DFT results

BiInCo$_{4}$ (No. 187) | PBE | density of states within about 0.2 eV of the Fermi level: 1.690 states/eV per atom | spin polarisation near the Fermi level: -66.32 % | largest spin moment on one atom: 1.436 μB
Cu$_{3}$PAs (No. 25) | SCAN | density of states within about 0.2 eV of the Fermi level: 0.468 states/eV per atom
AlH2F (P4/mmm) | PBEsol | energy of formation: -1.13 eV/atom
ordered Hf$_{0.5}$Zr$_{0.5}$O$_{2}$ (No. 7) | MACE-MPA-0 (machine-learned potential) | volume: 11.5 Å³/atom
ordered Sn$_{0.25}$Ge$_{0.75}$ (No. 160), -1.5% uniaxial strain along [11-20] | GFN1-xTB (tight binding) | energy relative to the unstrained cell: 1.381 meV/atom | uniaxial stress, positive in tension: -1.059 GPa
ordered Ga$_{0.2}$Al$_{0.8}$P (No. 119), +0.5% biaxial strain in the (001) plane | PBE (remark: without LO-TO splitting) | top optical phonon: 463 cm-1
silica (No. 182), -1.5% biaxial strain in the (11-20) plane | r2SCAN | calculated smallest direct gap: 6.335 eV; vs experiment: unstrained SiO2 (P42/mnm): optical gap 8.75 eV (single crystal, 290 K, optical absorption threshold)
hafnium tetrachloride (No. 13) | PET-OMat-S+D3(BJ) (machine-learned potential) | volume: 27.4 Å³/atom; vs experiment: volume 27.35 Å³/atom (diffraction)
Cd2TiGeO6 (R3), -1% biaxial strain in the (0001) plane | SevenNet-0 (machine-learned potential) | energy relative to the unstrained cell: 2.348 meV/atom | mean in-plane stress, positive in tension: -3.126 GPa
zinc-blende boron arsenide, -2.4% biaxial strain in the (001) plane | PBE | energy relative to the unstrained cell: 16.07 meV/atom | mean in-plane stress, positive in tension: -7.894 GPa
InBPAs (No. 25) | PET-OMat-S (machine-learned potential) | bulk modulus: 81 GPa
W$_{3}$NbS$_{8}$ (No. 25), +1.2% uniaxial strain along [001] | r2SCAN+rVV10 | calculated band gap: 0.00 eV
Al$_{2}$InSb$_{3}$ (No. 156) | r2SCAN | volume: 31.3 Å³/atom
Cu$_{3}$TeS$_{3}$Cl (No. 160), +1% biaxial strain in the (11-20) plane | HSEsol | calculated smallest direct gap: 1.890 eV
NbTiHfN$_{3}$ (No. 164) | r2SCAN | lattice constant a: 3.112 Å | lattice constant c: 15.19 Å | density: 9.416 g/cm³ | mean distance to the nearest neighbour: 2.179 Å | shortest distance from N to its first shell of neighbours: 2.114 Å | longest distance from N to its first shell of neighbours: 2.233 Å
ordered Sn$_{0.25}$Si$_{0.75}$ (No. 160) | PBEsol | volume: 23.3 Å³/atom